Computed values

At the PBE level, a neutral missing Zr atom (15-fold site) in Zr6P2O (C2/m, #12) (27-atom simulation cell, with respect to the elemental phases) (remark: doubtful: it includes the strain energy of another functional's geometry) shows a ΔEf of 2.70 eV.

At the PBE level, a (001) thin film of intermetallic MoPt2 (~12 Å thick, outermost Pt replaced by Ag) shows an electron work function of 4.29 eV.

At the PBEsol level, Ga2PSb (Pm, #6) shows a theoretical E_gap of 0.24 eV.

According to PBEsol, Mg on the Sc site in MgZn2-type ScOs2 (1/12 substitution) has a DOS within ~0.4 eV of EF of 0.886 states/eV per atom.

According to r2SCAN, rock-salt CdS (Fm-3m) has a lattice parameter a of 5.460 Å, a ρ of 5.896 g/cc, a mean NN distance of 2.730 Å and a mean bond length at the S site for 6-fold coordination of 2.730 Å. In the lab, CdS (Fm-3m) shows a = 5.464 Å (powder). In the lab, CdS (hexagonal, P63mc) shows a density of 4.82 g/cm³ (298 K).

At the vdW-DF-cx level, the (001) face of palladium (Pd) (11.7 Å slab) shows a surface energy of 2.11 J/m^2. In experiments on Pd (fcc, Fm-3m), the mean surface energy is 2.1 J/m².

At the SevenNet-l3i5 (machine-learned potential) level, the (100) face of zirconium nickel silicide (ZrNiSi2) (Pmn2_1, #31) (7.7 Å slab) shows a surface energy of 1.32 J/m^2.

According to MEAM (force field), intermetallic CoCu (P-3m1, #164) (remark: without LO-TO splitting) has a top zone-centre optical mode of 260 cm⁻¹.